Relaxed structures from a DFT study of interstitial Pt in GaP (F-43m)

They can include metastable forms and reference structures, such as a clean host or a free molecule. Learned potentials proposed many of the starting structures, and made any amorphous part.

A periodic cell (Ga27P27Pt, charge +4), relaxed in r2SCAN:
55
Lattice="-8.178 0 8.178 0 8.178 8.178 -8.178 8.178 0" pbc="T T T"
Ga -0.089 0.083 0.03
Ga -2.717 2.717 0.01
Ga -5.38 5.399 0.118
Ga -2.692 0.084 2.626
Ga -0.088 2.693 2.643
Ga -5.434 2.744 2.739
Ga -2.745 5.431 2.741
Ga -8.149 5.45 2.76
Ga -5.447 8.153 2.758
P -4.088 4.078 4.106
P -6.802 6.799 4.106
P -9.533 9.515 4.128
Ga -5.429 0.24 5.428
Ga -2.736 2.731 5.439
Ga -0.244 5.433 5.428
Ga -8.169 2.747 5.474
Ga -10.799 5.408 5.521
Ga -5.45 5.446 5.459
Ga -8.152 8.152 5.464
Ga -2.746 8.159 5.472
Ga -5.386 10.796 5.525
P -6.804 4.081 6.823
P -9.514 6.817 6.845
P -4.088 6.789 6.818
P -6.818 9.503 6.839
P -12.211 9.541 6.882
P -9.544 12.211 6.87
Ga -5.472 2.736 8.177
Ga -8.171 5.436 8.165
Ga -2.737 5.467 8.175
Ga -10.865 8.157 8.224
Ga -5.437 8.159 8.162
Ga -8.132 10.888 8.211
P -9.556 4.099 9.528
P -6.848 6.833 9.504
P -4.117 9.543 9.524
P -12.219 12.216 9.548
P -12.24 6.815 9.577
P -14.96 9.517 9.555
P -9.523 9.543 9.559
P -6.81 12.249 9.577
P -9.53 14.944 9.552
Ga -5.463 5.458 10.685
Ga -8.173 8.176 10.912
Ga -10.874 10.887 10.953
P -9.584 6.832 12.232
P -6.844 9.576 12.24
P -12.246 9.503 12.268
P -14.939 12.107 12.325
P -9.512 12.252 12.275
P -12.139 14.955 12.329
Pt -14.13 14.109 13.173
P -9.556 9.541 14.965
P -12.252 12.25 15.008
P -14.935 14.943 15.15

A periodic cell (Ga27P27Pt, charge +2), relaxed in r2SCAN:
55
Lattice="-8.178 0 8.178 0 8.178 8.178 -8.178 8.178 0" pbc="T T T"
Ga -5.498 5.461 0.057
Ga -2.609 0.058 2.592
Ga -5.452 2.728 2.731
Ga -2.736 5.442 2.723
Ga -5.475 8.136 2.705
P -4.093 4.082 4.081
P -6.824 6.791 4.091
P -9.534 9.542 4.085
Ga -10.704 5.582 5.309
Ga -5.478 0.051 5.449
Ga -2.742 2.728 5.438
Ga -5.459 5.436 5.447
Ga -8.192 8.156 5.426
Ga -5.516 10.649 5.446
Ga -8.169 2.716 5.453
Ga -0.069 5.467 5.473
Ga -2.74 8.146 5.454
P -6.823 4.076 6.807
P -4.106 6.792 6.813
P -12.273 9.539 6.804
P -9.568 12.242 6.818
P -9.548 6.829 6.853
P -6.893 9.473 6.878
Ga -5.47 2.709 8.146
Ga -10.839 2.675 8.172
Ga -8.178 5.43 8.16
Ga -2.742 5.436 8.152
Ga -10.943 8.195 8.191
Ga -5.447 8.153 8.18
Ga -8.223 10.915 8.205
P -9.554 4.082 9.525
P -12.271 6.796 9.542
P -6.871 6.827 9.532
P -14.987 9.507 9.514
P -4.104 9.535 9.525
P -12.268 12.224 9.502
P -9.52 14.941 9.501
P -9.574 9.537 9.554
P -6.836 12.237 9.558
Ga -5.363 5.545 10.712
Ga -8.181 2.698 10.81
Ga -8.213 8.194 10.922
Ga -10.942 10.902 10.925
Ga -8.164 13.623 10.895
P -12.275 9.457 12.242
P -9.509 12.232 12.241
P -12.256 15.111 12.222
P -9.565 6.805 12.258
P -6.831 9.545 12.252
P -15.122 12.183 12.337
Pt -13.096 13.059 13.148
P -9.534 9.505 14.966
P -14.994 14.975 14.979
P -12.382 12.15 15.133
Ga -8.166 8.16 16.323

A periodic cell (Ga27P27Pt), relaxed in r2SCAN with forces of up to 0.15 eV/Å left:
55
Lattice="-8.178 0 8.178 0 8.178 8.178 -8.178 8.178 0" pbc="T T T"
Ga -2.66 2.646 0.029
Ga -5.421 5.45 0.041
Ga -5.444 2.719 2.724
Ga -0.016 2.654 2.668
Ga -8.162 5.441 2.727
Ga -2.721 5.444 2.724
Ga -5.448 8.163 2.733
P -4.083 4.079 4.089
P -6.816 6.81 4.096
P -9.536 9.522 4.083
Ga -5.443 0.027 5.436
Ga -0.036 5.455 5.424
Ga -10.897 10.897 5.447
Ga -8.172 2.726 5.451
Ga -5.448 5.449 5.451
Ga -10.773 5.489 5.494
Ga -8.178 8.178 5.452
Ga -2.729 8.167 5.452
Ga -5.481 10.739 5.494
P -6.816 4.091 6.816
P -4.092 6.812 6.819
P -12.266 9.551 6.814
P -9.544 12.266 6.809
P -9.52 6.862 6.86
P -6.853 9.52 6.857
Ga -5.451 2.727 8.17
Ga -8.183 5.447 8.183
Ga -2.725 5.444 8.166
Ga -10.914 8.214 8.205
Ga -5.449 8.179 8.182
Ga -8.197 10.93 8.199
P -9.535 4.072 9.543
P -6.864 6.867 9.519
P -14.974 9.507 9.519
P -4.078 9.519 9.548
P -12.277 12.277 9.518
P -6.805 12.262 9.549
P -9.51 14.965 9.516
P -12.253 6.827 9.56
P -9.574 9.591 9.571
Ga -5.495 5.493 10.776
Ga -8.211 8.216 10.913
Ga -10.951 10.953 10.949
Ga -10.847 16.345 10.855
P -15.14 12.283 12.16
P -12.252 15.089 12.22
P -9.559 6.828 12.259
P -12.271 9.503 12.274
P -6.818 9.552 12.266
P -9.515 12.275 12.276
Pt -13.142 13.034 13.173
P -9.511 9.505 14.983
P -14.963 14.96 14.97
P -12.159 12.264 15.16
Ga -16.317 16.316 16.324

A periodic cell (Ga27P27Pt, charge +1, atomic moments summing to 0.6 μB), relaxed in r2SCAN with forces of up to 0.16 eV/Å left:
55
Lattice="-8.178 0 8.178 0 8.178 8.178 -8.178 8.178 0" pbc="T T T"
Ga -5.483 5.445 0.047
Ga -2.635 0.023 2.617
Ga -2.736 5.438 2.719
Ga -5.471 8.146 2.714
P -4.092 4.076 4.083
P -6.826 6.795 4.091
P -9.537 9.529 4.078
Ga -5.466 0.035 5.438
Ga -2.736 2.714 5.438
Ga -5.458 5.438 5.446
Ga -10.725 5.558 5.363
Ga -2.743 8.149 5.448
Ga -8.189 8.164 5.436
Ga -0.059 5.445 5.452
Ga -5.52 10.697 5.458
P -6.824 4.081 6.811
P -4.107 6.799 6.815
P -12.275 9.537 6.806
P -9.564 12.242 6.812
P -9.539 6.838 6.853
P -6.884 9.495 6.868
Ga -10.839 2.665 8.18
Ga -5.466 2.709 8.153
Ga -8.186 5.432 8.169
Ga -2.739 5.433 8.151
Ga -10.941 8.191 8.194
Ga -5.455 8.164 8.178
Ga -8.225 10.91 8.207
P -9.546 4.073 9.53
P -12.276 6.8 9.546
P -6.871 6.837 9.525
P -14.99 9.501 9.508
P -4.092 9.529 9.525
P -12.276 12.243 9.502
P -9.517 14.946 9.497
P -9.585 9.545 9.564
P -6.831 12.239 9.553
Ga -5.432 5.507 10.74
Ga -8.19 2.672 10.824
Ga -8.215 8.194 10.919
Ga -10.952 10.916 10.931
Ga -5.449 10.896 10.902
Ga -8.165 13.618 10.893
P -9.51 12.246 12.246
P -12.254 15.12 12.201
P -9.565 6.805 12.257
P -12.283 9.478 12.255
P -6.828 9.545 12.254
P -15.117 12.206 12.276
Pt -13.077 13.078 13.142
Ga -8.171 10.896 13.626
P -9.53 9.505 14.964
P -14.986 14.963 14.965
P -12.327 12.167 15.136
Ga -16.341 16.323 16.312

A periodic cell (Ga27P27Pt, charge +3, atomic moments summing to 0.6 μB), relaxed in r2SCAN with forces of up to 0.10 eV/Å left:
55
Lattice="-8.178 0 8.178 0 8.178 8.178 -8.178 8.178 0" pbc="T T T"
Ga -0.071 0.104 0.04
Ga -2.721 2.726 0.008
Ga -5.404 5.405 0.101
Ga -2.686 0.108 2.653
Ga -5.439 2.742 2.737
Ga -0.058 2.718 2.667
Ga -2.743 5.431 2.741
Ga -8.158 5.453 2.75
Ga -5.446 8.154 2.751
P -4.087 4.071 4.109
P -6.806 6.802 4.105
P -9.519 9.532 4.123
Ga -5.44 0.204 5.436
Ga -2.73 2.724 5.445
Ga -8.171 2.743 5.469
Ga -10.811 5.407 5.505
Ga -5.45 5.445 5.458
Ga -0.219 5.475 5.495
Ga -8.157 8.156 5.465
Ga -2.744 8.161 5.47
Ga -5.398 10.804 5.51
P -6.799 4.074 6.821
P -9.516 6.809 6.84
P -4.086 6.789 6.822
P -6.817 9.507 6.839
P -12.226 9.526 6.863
P -9.55 12.2 6.869
Ga -5.463 2.726 8.178
Ga -8.168 5.434 8.166
Ga -2.729 5.46 8.18
Ga -10.874 8.151 8.214
Ga -5.439 8.162 8.163
Ga -8.143 10.877 8.216
P -9.552 4.098 9.533
P -6.837 6.826 9.506
P -4.114 9.547 9.525
P -12.22 12.203 9.54
P -12.247 6.807 9.571
P -14.965 9.531 9.564
P -9.525 9.522 9.564
P -6.816 12.246 9.575
P -9.536 14.962 9.55
Ga -5.405 5.488 10.696
Ga -8.165 8.161 10.921
Ga -10.874 10.879 10.947
P -9.582 6.825 12.247
P -6.836 9.568 12.248
P -12.248 9.503 12.268
P -14.955 12.118 12.319
P -9.512 12.248 12.27
P -12.12 14.949 12.275
Pt -14.124 14.105 13.154
P -9.558 9.546 14.971
P -12.262 12.251 15.003
P -14.994 14.939 15.151

A periodic cell (Ga27P27Pt, charge +2), relaxed in r2SCAN:
55
Lattice="-8.178 0 8.178 0 8.178 8.178 -8.178 8.178 0" pbc="T T T"
Ga -5.452 5.47 0.027
Ga -8.176 8.173 0.006
Ga -2.711 2.678 0.063
Ga 0.001 2.748 2.748
Ga -5.433 2.69 2.782
Ga -2.72 5.463 2.76
Ga -10.899 8.135 2.768
P -6.651 6.724 4.006
P -4.068 4.071 4.1
P -9.581 9.58 4.077
Pt -8.669 6.061 5.017
Ga -8.15 8.412 5.416
Ga -8.153 2.667 5.508
Ga -2.732 2.753 5.483
Ga -5.387 5.412 5.492
Ga -13.652 8.167 5.486
Ga -2.718 8.168 5.475
Ga -5.466 10.897 5.466
Ga -8.18 13.628 5.472
P -6.819 4.084 6.839
P -4.076 6.805 6.838
P -12.29 9.559 6.812
P -9.534 12.261 6.836
P -6.79 9.515 6.872
P -9.673 6.694 7.021
Ga -5.457 2.738 8.194
Ga -5.444 8.126 8.223
Ga -10.938 8.303 8.22
Ga -8.191 10.905 8.188
Ga -10.902 13.623 8.187
Ga -8.172 5.397 8.275
P -15.022 9.563 9.541
P -6.77 12.191 9.538
P -9.55 14.997 9.529
P -9.562 4.06 9.595
P -12.268 6.818 9.571
P -6.826 6.792 9.581
P -4.093 9.495 9.584
P -9.523 9.559 9.588
P -12.278 12.277 9.55
Ga -8.101 13.658 10.734
Ga -8.182 8.164 10.935
Ga -13.599 8.318 10.881
Ga -10.93 10.93 10.892
Ga -13.65 13.612 10.929
P -9.539 6.811 12.296
P -6.816 9.512 12.294
P -12.239 9.564 12.309
P -9.518 12.198 12.329
P -14.999 12.251 12.302
P -12.315 14.986 12.286
Ga -11.114 13.631 13.726
P -9.546 9.521 15.025
P -14.998 14.976 15.02
P -12.306 12.178 15.078

A periodic cell (Ga27P27Pt, charge +2, atomic moments summing to 1.2 μB), relaxed in r2SCAN with forces of up to 0.16 eV/Å left:
55
Lattice="-8.178 0 8.178 0 8.178 8.178 -8.178 8.178 0" pbc="T T T"
Ga -5.463 5.459 0.014
Ga -2.696 2.704 0.054
Ga -5.427 2.704 2.787
Ga -2.72 5.46 2.757
Ga -10.883 8.16 2.771
Ga -8.176 10.923 2.754
P -4.072 4.088 4.114
P -6.684 6.819 4.137
P -9.556 9.573 4.103
Pt -8.688 5.933 4.993
Ga -8.149 2.648 5.508
Ga -5.38 5.432 5.517
Ga -2.72 8.166 5.473
Ga -8.156 8.373 5.488
Ga -10.904 10.925 5.482
Ga -5.456 10.904 5.463
Ga -8.184 13.628 5.471
P -6.83 4.096 6.832
P -12.298 9.557 6.808
P -9.534 12.263 6.84
P -4.069 6.821 6.858
P -6.762 9.551 6.897
P -9.515 6.827 6.989
Ga -5.468 2.74 8.187
Ga -5.419 8.159 8.241
Ga -10.994 8.256 8.216
Ga -8.195 10.908 8.201
Ga -10.901 13.622 8.185
Ga -8.178 16.349 8.181
Ga -8.143 5.43 8.286
P -15.024 9.559 9.538
P -12.292 12.283 9.542
P -9.557 15.002 9.53
P -9.545 4.083 9.586
P -12.277 6.795 9.559
P -6.798 6.819 9.592
P -9.538 9.528 9.563
P -4.066 9.53 9.594
P -6.773 12.217 9.56
Ga -8.182 13.607 10.744
Ga -13.623 8.251 10.842
Ga -10.996 10.87 10.845
Ga -8.187 8.165 10.937
Ga -13.651 13.617 10.935
P -9.543 6.809 12.293
P -12.276 9.523 12.3
P -6.81 9.514 12.285
P -9.54 12.105 12.286
P -14.996 12.259 12.303
P -12.306 15.003 12.271
Ga -11.101 13.609 13.65
Ga -13.655 16.343 13.658
P -9.551 9.518 15.026
P -15.001 14.977 15.016
P -12.275 12.217 15.06

A periodic cell (Ga27P27Pt), relaxed in r2SCAN with forces of up to 0.27 eV/Å left:
55
Lattice="-8.178 0 8.178 0 8.178 8.178 -8.178 8.178 0" pbc="T T T"
P -9.507 9.499 4.016
P -4.07 4.063 4.052
P -6.803 6.793 4.063
Ga -2.652 2.709 5.35
Ga -5.441 5.425 5.413
Ga -8.143 8.168 5.407
Ga -10.973 5.512 5.473
P -12.28 9.679 6.682
P -6.835 4.094 6.77
P -9.49 6.823 6.775
P -4.093 6.794 6.783
P -6.815 9.534 6.795
P -9.537 12.241 6.764
Pt -12.953 7.601 7.508
Ga -5.458 2.745 8.108
Ga -8.175 5.444 8.139
Ga -2.73 5.424 8.13
Ga -0.03 8.147 8.136
Ga -5.462 8.159 8.149
Ga -8.171 10.917 8.144
Ga -2.735 10.87 8.143
Ga -10.723 8.251 8.164
Ga -5.486 13.485 8.207
P -9.515 4.04 9.485
P -6.84 6.814 9.514
P -14.961 9.494 9.469
P -4.111 9.528 9.515
P -12.284 12.258 9.491
P -9.569 14.975 9.506
P -12.227 6.769 9.626
P -9.524 9.603 9.555
P -6.861 12.244 9.572
Ga -5.472 5.425 10.84
Ga -16.317 10.849 10.822
Ga -10.856 5.373 10.867
Ga -13.616 8.155 10.892
Ga -8.214 8.166 10.87
Ga -2.745 8.16 10.857
Ga -10.94 10.937 10.898
Ga -5.455 10.896 10.889
Ga -8.22 13.649 10.907
P -9.548 6.778 12.227
P -12.263 9.528 12.246
P -6.9 9.582 12.206
P -14.985 12.218 12.206
P -12.305 14.976 12.181
P -9.601 12.307 12.272
Ga -5.553 8.19 13.424
Ga -8.19 5.385 13.539
Ga -10.906 8.15 13.593
Ga -13.629 10.879 13.599
Ga -8.235 10.932 13.613
P -15.104 14.931 14.931
P -9.557 9.518 14.961
P -12.282 12.222 14.977

A periodic cell (Ga27P27Pt), relaxed in r2SCAN with forces of up to 0.24 eV/Å left:
55
Lattice="-8.178 0 8.178 0 8.178 8.178 -8.178 8.178 0" pbc="T T T"
Ga -2.678 5.39 2.731
Ga -5.445 8.172 2.733
P -9.526 9.516 4.041
P -4.087 4.077 4.077
P -6.818 6.814 4.074
Ga -2.677 2.727 5.38
Ga -0.034 5.393 5.371
Ga -5.457 5.454 5.433
Ga -8.171 8.175 5.429
Ga -5.465 10.892 5.431
P -6.831 4.097 6.787
P -9.524 6.814 6.785
P -4.097 6.813 6.795
P -6.822 9.535 6.802
P -12.243 9.662 6.75
P -9.55 12.253 6.788
Pt -13.16 7.65 7.678
Ga -5.452 2.762 8.135
Ga -8.186 5.45 8.149
Ga -0.072 8.186 8.134
Ga -2.735 5.448 8.151
Ga -10.78 8.193 8.182
Ga -5.461 8.175 8.163
Ga -8.186 10.907 8.155
Ga -5.506 13.496 8.165
P -9.529 4.062 9.51
P -6.838 6.816 9.517
P -14.988 9.515 9.487
P -4.099 9.541 9.521
P -12.279 12.278 9.518
P -9.564 14.99 9.521
P -9.536 9.576 9.55
P -6.857 12.25 9.553
P -12.206 6.784 9.662
Ga -8.159 2.693 10.846
Ga -5.475 5.448 10.868
Ga -8.199 8.177 10.884
Ga -2.743 8.169 10.874
Ga -10.933 10.925 10.895
Ga -5.453 10.912 10.887
Ga -8.201 13.653 10.896
P -9.552 6.802 12.247
P -6.865 9.585 12.217
P -14.996 12.24 12.223
P -12.289 14.983 12.213
P -12.276 9.547 12.256
P -9.575 12.295 12.256
Ga -5.492 8.212 13.46
Ga -10.918 8.176 13.608
Ga -8.214 10.93 13.611
Ga -10.946 13.661 13.63
P -15.174 15.008 14.883
P -9.58 9.562 14.961
P -12.291 12.243 14.968
Ga -10.926 10.905 16.332

A periodic cell (Ga64P64Pt, charge +2), relaxed in r2SCAN with forces of up to 0.13 eV/Å left:
129
Lattice="-10.904 0 10.904 0 10.904 10.904 -10.904 10.904 0" pbc="T T T"
Ga -2.723 2.73 0.005
Ga -5.432 2.701 2.746
Ga -10.895 8.168 2.734
P -6.651 6.722 3.971
P -9.578 9.627 4.043
P -4.055 4.058 4.085
P -12.276 12.282 4.072
Pt -8.684 6.118 4.98
Ga -8.147 8.445 5.389
Ga -8.154 2.678 5.479
Ga -5.381 5.41 5.466
Ga -0.001 5.456 5.457
Ga -16.35 10.898 5.462
Ga -10.927 10.964 5.455
Ga -13.616 13.621 5.465
P -6.811 4.083 6.82
P -4.072 6.813 6.818
P -12.291 9.577 6.79
P -6.783 9.552 6.844
P -14.994 12.27 6.818
P -9.537 12.28 6.812
P -12.263 14.991 6.819
P -9.678 6.696 6.999
Ga -10.885 2.698 8.202
Ga -13.638 5.47 8.182
Ga -5.436 8.149 8.192
Ga -16.352 8.18 8.182
Ga -10.935 8.307 8.197
Ga -19.072 10.898 8.184
Ga -13.639 10.923 8.185
Ga -8.187 10.932 8.181
Ga -2.725 10.899 8.178
Ga -16.349 13.633 8.184
Ga -10.906 13.634 8.181
Ga -13.623 16.353 8.183
Ga -8.167 5.403 8.254
P -12.253 6.823 9.527
P -14.989 9.542 9.542
P -4.092 9.538 9.539
P -17.716 12.271 9.538
P -12.267 12.272 9.545
P -6.804 12.264 9.532
P -14.991 14.996 9.542
P -9.541 14.994 9.536
P -12.273 17.728 9.534
P -9.547 4.053 9.582
P -6.814 6.813 9.556
P -9.526 9.575 9.563
Ga -16.358 5.467 10.899
Ga -10.898 5.462 10.908
Ga -13.629 8.195 10.904
Ga -8.18 8.178 10.911
Ga -2.726 8.183 10.903
Ga -16.343 10.927 10.889
Ga -10.912 10.922 10.917
Ga -5.453 10.901 10.905
Ga -19.068 13.62 10.921
Ga -13.631 13.638 10.9
Ga -8.196 13.608 10.876
Ga -16.352 16.354 10.91
Ga -10.915 16.361 10.876
Ga -10.909 21.802 10.909
P -17.743 9.582 12.237
P -6.785 14.919 12.228
P -9.556 17.742 12.217
P -12.273 4.106 12.262
P -15.008 6.821 12.281
P -9.541 6.819 12.272
P -12.267 9.543 12.267
P -6.82 9.545 12.264
P -20.464 12.284 12.256
P -14.988 12.275 12.265
P -9.54 12.274 12.275
P -4.083 12.259 12.262
P -17.713 14.991 12.271
P -12.278 15.019 12.255
P -15.001 17.73 12.259
P -12.262 20.433 12.274
Ga -8.11 16.388 13.428
Ga -10.909 2.748 13.626
Ga -13.627 5.462 13.638
Ga -8.173 5.455 13.629
Ga -10.903 8.186 13.631
Ga -5.459 8.182 13.627
Ga -16.33 8.316 13.585
Ga -13.612 10.928 13.617
Ga -8.181 10.901 13.632
Ga -19.08 10.969 13.6
Ga -16.352 13.635 13.628
Ga -10.935 13.648 13.591
Ga -13.659 16.362 13.616
Ga -13.626 21.803 13.626
P -12.263 6.819 14.992
P -9.537 9.539 14.997
P -14.968 9.577 15.005
P -6.805 12.245 14.995
P -17.72 12.279 14.996
P -12.255 12.279 14.992
P -9.522 14.938 15.023
P -20.448 15.004 14.99
P -14.997 14.994 14.993
P -17.718 17.721 14.992
P -12.318 17.74 14.976
P -15.003 20.455 14.983
Ga -16.347 10.934 16.347
Ga -13.658 13.607 16.337
Ga -13.623 8.179 16.354
Ga -10.902 10.902 16.352
Ga -19.084 13.649 16.352
Ga -16.358 16.361 16.354
Ga -11.12 16.37 16.419
Ga -19.077 19.082 16.36
Ga -13.661 19.104 16.352
P -12.269 9.545 17.713
P -9.54 12.245 17.731
P -15 12.264 17.732
P -17.719 15 17.718
P -20.446 17.722 17.72
P -14.994 17.723 17.718
P -17.713 20.441 17.725
P -12.317 14.913 17.76
Ga -10.907 8.182 19.075
Ga -16.358 13.647 19.081
Ga -19.084 16.361 19.079
P -17.72 17.723 20.444
P -20.455 20.455 20.435
P -12.275 12.258 20.454
P -14.989 14.998 20.453
Ga -19.085 19.105 21.775

A periodic cell (Ga64P64Pt), relaxed in r2SCAN:
129
Lattice="-10.904 0 10.904 0 10.904 10.904 -10.904 10.904 0" pbc="T T T"
Ga -5.384 5.379 0.031
Ga -8.163 8.188 0.045
Ga -2.717 -0.002 2.716
Ga -5.45 2.725 2.73
Ga -8.177 5.455 2.726
Ga -2.727 5.456 2.729
Ga -10.906 8.183 2.731
Ga -5.453 8.18 2.725
Ga -8.183 10.915 2.737
P -4.089 4.091 4.089
P -6.814 6.817 4.089
P -9.545 9.546 4.095
P -12.268 12.268 4.086
Ga -5.403 0.017 5.404
Ga -0.025 5.385 5.391
Ga -13.612 8.178 5.446
Ga -5.45 10.9 5.45
Ga -8.176 13.609 5.445
Ga -8.18 2.73 5.453
Ga -2.73 2.725 5.451
Ga -10.9 5.453 5.452
Ga -5.452 5.452 5.451
Ga -8.179 8.18 5.451
Ga -10.909 10.908 5.453
P -6.817 4.091 6.815
P -9.54 6.818 6.816
P -4.09 6.817 6.813
P -12.267 9.546 6.818
P -6.816 9.54 6.815
P -14.989 12.274 6.816
P -9.544 12.265 6.818
P -12.277 14.983 6.814
Ga -8.181 0.034 8.171
Ga -10.91 2.737 8.18
Ga -5.455 2.73 8.178
Ga -13.615 5.454 8.175
Ga -8.18 5.453 8.179
Ga -2.728 5.456 8.175
Ga -16.22 8.217 8.211
Ga -10.905 8.18 8.178
Ga -5.452 8.18 8.178
Ga -0.045 8.194 8.162
Ga -13.622 10.92 8.177
Ga -8.179 10.903 8.178
Ga -2.739 10.916 8.181
Ga -10.917 13.622 8.175
Ga -5.447 13.61 8.175
Ga -8.212 16.176 8.217
P -9.546 4.097 9.545
P -12.269 6.821 9.545
P -6.817 6.818 9.54
P -9.542 9.541 9.541
P -4.096 9.547 9.544
P -17.724 12.284 9.548
P -12.267 12.27 9.545
P -6.819 12.266 9.544
P -14.991 14.994 9.537
P -12.281 17.726 9.544
P -14.969 9.594 9.58
P -9.59 14.964 9.587
Ga -13.616 2.715 10.904
Ga -8.181 2.735 10.906
Ga -10.908 5.457 10.907
Ga -5.452 5.454 10.898
Ga -13.631 8.18 10.912
Ga -8.18 8.18 10.904
Ga -2.732 8.183 10.905
Ga -16.372 10.934 10.925
Ga -10.905 10.903 10.903
Ga -5.455 10.908 10.908
Ga -13.632 13.637 10.905
Ga -8.176 13.624 10.915
Ga -10.926 16.383 10.924
P -12.268 4.09 12.268
P -14.985 6.811 12.275
P -9.546 6.822 12.268
P -12.271 9.546 12.267
P -6.82 9.546 12.267
P -17.718 9.567 12.293
P -20.445 12.263 12.259
P -14.993 12.284 12.278
P -9.547 12.272 12.265
P -4.086 12.267 12.268
P -17.717 14.995 12.263
P -12.278 15.001 12.276
P -6.813 14.981 12.278
P -14.993 17.718 12.261
P -9.547 17.725 12.281
P -12.261 20.444 12.26
Ga -10.904 2.716 13.617
Ga -8.176 5.454 13.614
Ga -10.916 8.181 13.627
Ga -5.449 8.178 13.613
Ga -13.634 10.908 13.631
Ga -8.18 10.922 13.62
Ga -16.357 13.645 13.641
Ga -10.906 13.638 13.63
Ga -13.642 16.361 13.641
P -12.272 6.812 14.988
P -14.991 9.538 14.991
P -9.587 9.597 14.961
P -17.714 12.264 14.992
P -12.283 12.286 14.989
P -6.815 12.273 14.989
P -20.428 14.969 14.969
P -15.019 15.023 15.015
P -9.538 14.995 14.991
P -17.722 17.727 14.961
P -12.262 17.717 14.991
P -14.975 20.431 14.975
Ga -8.216 8.225 16.22
Ga -13.629 8.18 16.356
Ga -10.93 10.936 16.366
Ga -13.644 13.648 16.354
Ga -16.392 16.392 16.387
P -20.602 17.743 17.622
P -12.294 9.569 17.716
P -14.992 12.266 17.713
P -9.555 12.288 17.72
P -17.718 14.946 17.716
P -12.266 14.996 17.716
P -14.96 17.724 17.717
P -17.706 20.554 17.679
Pt -18.576 18.458 18.597
P -12.26 12.262 20.444
P -14.967 14.967 20.427
P -20.434 20.433 20.435
P -17.628 17.724 20.614
Ga -21.794 21.796 21.794

A periodic cell (Ga64P64Pt, charge +1, atomic moments summing to 0.6 μB), relaxed in r2SCAN with forces of up to 0.16 eV/Å left:
129
Lattice="-10.904 0 10.904 0 10.904 10.904 -10.904 10.904 0" pbc="T T T"
Ga -8.214 8.193 0.069
Ga -2.712 0.013 2.709
Ga -5.448 2.732 2.72
Ga -2.727 5.448 2.727
Ga -8.174 5.456 2.729
Ga -10.916 8.193 2.74
Ga -5.456 8.177 2.73
Ga -8.185 10.912 2.732
P -4.09 4.087 4.089
P -6.816 6.816 4.093
P -9.547 9.55 4.096
P -12.265 12.272 4.088
Ga -5.361 0.052 5.357
Ga -2.718 2.735 5.445
Ga -13.59 8.181 5.427
Ga -8.179 13.607 5.437
Ga -8.179 2.731 5.455
Ga -10.897 5.451 5.452
Ga -5.451 5.452 5.451
Ga -8.181 8.184 5.452
Ga -2.73 8.178 5.454
Ga -10.908 10.911 5.455
Ga -5.451 10.901 5.451
P -6.816 4.091 6.814
P -9.538 6.815 6.815
P -4.093 6.817 6.815
P -12.265 9.542 6.817
P -6.816 9.543 6.816
P -14.981 12.276 6.818
P -9.543 12.268 6.817
P -12.259 15.002 6.81
Ga -16.148 8.308 8.081
Ga -8.198 0.062 8.192
Ga -10.916 2.739 8.184
Ga -5.455 2.733 8.176
Ga -13.605 5.452 8.178
Ga -8.181 5.451 8.18
Ga -2.728 5.456 8.172
Ga -10.9 8.178 8.177
Ga -5.453 8.183 8.18
Ga -0.053 8.191 8.2
Ga -13.621 10.911 8.174
Ga -8.18 10.903 8.179
Ga -2.735 10.912 8.184
Ga -10.922 13.617 8.167
Ga -5.448 13.612 8.177
Ga -8.249 16.156 8.184
P -9.546 4.093 9.545
P -12.263 6.819 9.544
P -6.815 6.815 9.538
P -9.54 9.539 9.54
P -4.096 9.549 9.546
P -12.273 12.264 9.543
P -6.818 12.266 9.543
P -14.989 14.992 9.534
P -14.974 9.575 9.59
P -17.722 12.29 9.554
P -9.601 14.946 9.601
P -12.293 17.72 9.559
Ga -10.902 0.002 10.899
Ga -13.622 2.724 10.903
Ga -8.185 2.738 10.913
Ga -16.28 5.407 10.926
Ga -10.905 5.454 10.906
Ga -5.452 5.452 10.896
Ga -13.614 8.172 10.916
Ga -8.178 8.177 10.901
Ga -2.739 8.189 10.912
Ga -16.382 10.928 10.925
Ga -10.9 10.903 10.899
Ga -5.456 10.909 10.908
Ga -13.637 13.631 10.904
Ga -8.169 13.616 10.921
Ga -10.935 16.375 10.931
P -12.269 4.091 12.267
P -14.981 6.819 12.276
P -9.545 6.82 12.265
P -12.267 9.549 12.266
P -6.819 9.541 12.267
P -17.722 9.553 12.287
P -20.449 12.267 12.265
P -14.995 12.274 12.276
P -9.544 12.262 12.273
P -4.089 12.272 12.264
P -17.714 14.994 12.263
P -12.281 14.987 12.279
P -6.811 14.995 12.265
P -14.991 17.712 12.262
P -9.57 17.717 12.301
P -12.265 20.449 12.262
Ga -10.906 2.724 13.62
Ga -8.179 5.449 13.606
Ga -10.916 8.175 13.617
Ga -5.442 8.178 13.602
Ga -13.634 10.904 13.633
Ga -8.177 10.906 13.626
Ga -16.357 13.639 13.637
Ga -10.905 13.631 13.634
Ga -13.644 16.352 13.64
P -12.277 6.819 14.981
P -14.993 9.536 14.992
P -9.589 9.571 14.98
P -17.715 12.261 14.988
P -12.277 12.275 14.993
P -6.819 12.276 14.982
P -20.428 14.981 14.973
P -15.015 15.009 15.013
P -9.535 14.991 14.989
P -17.709 17.715 14.954
P -12.259 17.709 14.985
P -14.965 20.428 14.963
Ga -8.147 8.246 16.201
Ga -10.918 5.421 16.283
Ga -10.929 10.926 16.376
Ga -13.639 13.639 16.356
Ga -16.381 16.381 16.379
P -12.287 9.553 17.722
P -14.993 12.265 17.715
P -9.561 12.291 17.72
P -17.717 14.948 17.706
P -12.265 14.995 17.713
P -20.556 17.682 17.743
P -14.937 17.715 17.692
P -17.712 20.599 17.668
Pt -18.476 18.525 18.6
P -12.267 12.267 20.447
P -14.973 14.98 20.423
P -20.445 20.445 20.445
P -17.792 17.629 20.613
